## Cr2SiO4 (space group I4_1/amd, tetragonal)
r²SCAN+rVV10 results
cell volume per atom: 12 Å3/atom
experiment: Cr2SiO4 (Fddd): volume = 10.89 Å³/atom (diffraction)

## ScSiTe3 (space group R-3, rhombohedral)
vdW-DF3-opt2 results
cell volume per atom: 30 Å3/atom

## Zr3V2GaAl3 (space group P6_3/mcm, hexagonal), spin-unpolarized
r²SCAN results
cell volume per atom: 17 Å3/atom

## Rh4B (space group Cmcm, orthorhombic)
r²SCAN results
cell volume per atom: 12 Å3/atom

## KMoF5 (space group P4/mmm, tetragonal)
GGA-PBE results
cell volume per atom: 19 Å3/atom

## Li3AlSiO5 (space group P2_1, monoclinic)
r²SCAN+D4 results
cell volume per atom: 10 Å3/atom
experiment: Li3AlSiO5 (Pna21): volume = 9.91 Å³/atom (296 K, diffraction)

## K3Nb3V2O14 (space group P-3m1, trigonal)
r²SCAN results
cell volume per atom: 15 Å3/atom

## LiZnSbO3 (space group P-1, triclinic)
r²SCAN+U results
cell volume per atom: 15 Å3/atom

## CsHg2F6 (space group P4/mmm, tetragonal)
HSE results
cell volume per atom: 20 Å3/atom

## SrMnGe (space group Amm2)
r²SCAN results
cell volume per atom: 25 Å3/atom
experiment: SrMnGe (P4/nmm): volume = 24.24 Å³/atom (diffraction)

## orthorhombic TbCoO3
GGA-PBE results
cell volume per atom: 11 Å3/atom
experiment: volume = 10.42 Å³/atom (diffraction)

## Ba6PbGe2 (space group P-62m, hexagonal)
r²SCAN+rVV10 results
cell volume per atom: 40 Å3/atom

## Fe2RhAu2 (space group I4/mmm, tetragonal)
r²SCAN results
cell volume per atom: 15 Å3/atom

## BaHgGeSe4 (space group I-4)
GGA-PBE results
cell volume per atom: 31 Å3/atom
experiment: BaHgGeSe4 (Ama2): volume = 29.65 Å³/atom (153 K, diffraction)

## Ni2CoCl6 (space group P-31m, trigonal)
r²SCAN+U results
cell volume per atom: 22 Å3/atom

## Ta4VN5 (space group P-6m2)
r²SCAN results
cell volume per atom: 10 Å3/atom